DFT results

Task: estimate the r2SCAN0 result for trigonal NaNdF₄ (space group P3) (remark: 4f moments left out).
Answer: magnetic moment 0.00 μB per atom

Q: What does r2SCAN+rVV10 give for monoclinic Rb₂(NH₂)Cl (space group P2₁/m)?
A: The density is 3.15 g/cm³, the energy above competing phases is 4 meV/atom and the cohesive energy is 3.12 eV/atom.

Task: estimate the r²SCAN result for the (231) surface of tetragonal Mn₄WN₅ (space group I-4).
Answer: surface energy 1.58 J/m²

Task: estimate the r²SCAN result for monoclinic Sr₂ZnO₂(SeO₄) (space group Pc).
Answer: calculated least direct gap 1.81 eV

Q: What does r²SCAN give for trigonal NaCaNb₃Te₃O₁₈ (space group P-3m1)?
A: The shear modulus is 88.8 GPa and the Young's modulus is 207 GPa.

Task: estimate the r²SCAN result for GaZrO4 (space group I4/mcm).
Answer: density 5.80 g/cm³, energy above competing phases 323 meV/atom, cohesive energy 5.74 eV/atom and states at Fermi level 0.46 per eV per atom

Q: What does r2SCAN+U give for NiCr2ZrO6 (space group Pc)?
A: The formation energy is -2.49 eV per atom.

Task: estimate the r2SCAN+rVV10 result for rhombohedral K₄HgP₂ (space group R-3m).
Answer: calculated band gap 1.29 eV

Q: What does r²SCAN give for orthorhombic MgGa₂GeO₆ (space group Imma)?
A: The volume is 10.3 Å³ per atom.

Task: estimate the r2SCAN+rVV10 result for orthorhombic cobalt oxyhydroxide (CoO(OH)) (space group Pnma).
Answer: shear modulus 110 GPa and Young's modulus 274 GPa

Q: What does r2SCAN+U+rVV10 give for orthorhombic KFeBr₃ (space group Pnma)?
A: The formation energy is -1.32 eV per atom.

Q: What does r²SCAN give for orthorhombic ThNi₂ (space group Cmmm) (no spin)?
A: The density is 10.68 g/cm³, the cohesive energy is 5.45 eV/atom and the states at Fermi level is 1.036 per eV per atom.

Task: estimate the r²SCAN result for orthorhombic germanium nitride (Ge₃N₄) (space group Imma).
Answer: calculated least direct gap 1.20 eV

Q: What does HSE06 give for monoclinic K₃NaAg₄(NO₃)₄F₄ (space group Pm)?
A: The calculated band gap is 3.35 eV.

Q: What does r²SCAN give for CsCl-type IrGa (space group Pm-3m)?
A: The magnetic moment is 0.00 μB per atom.

Task: estimate the r²SCAN result for zinc blende gadolinium monoxide.
Answer: magnetic moment 0.00 μB per atom

Task: estimate the AFQMC on cohesion (against r2SCAN) result for orthorhombic Be₄SiO₃N₂ (space group Cmc2₁).
Answer: correction by AFQMC to the cohesive energy -0.07 eV per atom

Q: What does r2SCAN+U give for triclinic Cu₃FeRh₄O₉ (space group P1)?
A: The density is 6.68 g/cm³ and the energy above competing phases is 135 meV/atom.

Task: estimate the a fit to the RPA's screening (on r2SCAN's bands) result for monoclinic neodymium phosphate.
Answer: inverse range of the screening 1.43 Å⁻¹

Q: What does r²SCAN give for monoclinic Pt₃C (space group P2₁/m)?
A: The volume is 13.9 Å³ per atom.

Q: What does r2SCAN+U+rVV10 give for rhombohedral BiCuNi₂O₆ (space group R3)?
A: The formation energy is -0.99 eV per atom.

Q: What does PBEsol give for tetragonal Sc₂TiCoC₃ (space group P4/mmm) (remark: the magnetic order is undecided)?
A: The magnetic moment is 0.23 μB per atom.

Task: estimate the r²SCAN result for CrCoGa4 (space group P4/mmm).
Answer: shear modulus 60 GPa and Young's modulus 149 GPa

Q: What does r²SCAN give for orthorhombic CeCoB₄ (space group Cmmm)?
A: The shear modulus is 159.9 GPa and the Young's modulus is 378 GPa.

Q: What does r²SCAN give for tetragonal YMnNiSi₂ (space group P4/nmm)?
A: The density is 5.43 g/cm³, the energy above competing phases is -5 meV/atom, the cohesive energy is 5.02 eV/atom and the states at Fermi level is 0.39 per eV per atom.

Task: estimate the r2SCAN+rVV10 result for BaAgSb (space group P63/mmc).
Answer: volume 31.1 Å³ per atom
In experiments on it, the volume is 30.99 Å³/atom (diffraction).

Q: What does SCAN give for orthorhombic Na₃AlAs₂ (space group Ibam)?
A: The density is 2.85 g/cm³.
Measurements on Na3AlAs2 (Ibam) find a density of 2.8 g/cm³ (orthorhombic, calculated from lattice parameters, X-ray).

Q: What does r²SCAN give for tetragonal BaNb₂Ni (space group P4/nmm)?
A: The density is 7.15 g/cm³, the energy above competing phases is 247 meV/atom, the cohesive energy is 4.77 eV/atom and the states at Fermi level is 1.01 per eV per atom.

Task: estimate the r²SCAN result for orthorhombic TiWB₂ (space group Pmc2₁).
Answer: density 10.25 g/cm³, energy above competing phases 17 meV/atom, cohesive energy 7.08 eV/atom and states at Fermi level 0.16 per eV per atom

Q: What does r²SCAN give for tetragonal Mn₄CuAl₄Ge (space group P4/m)?
A: The shear modulus is 73 GPa and the Young's modulus is 176 GPa.

Q: What does an optimally tuned hybrid with spin-orbit coupling give for double perovskite LiLa₂TaO₆?
A: The calculated band gap is 6.20 eV.

Task: estimate the r²SCAN result for orthorhombic CaRu₂O₅ (space group Pnma) (remark: the magnetic order is undecided).
Answer: largest atomic moment 0.63 μB, magnetisation 0.00 T and lead of parallel spins over the best other order -3 meV per magnetic atom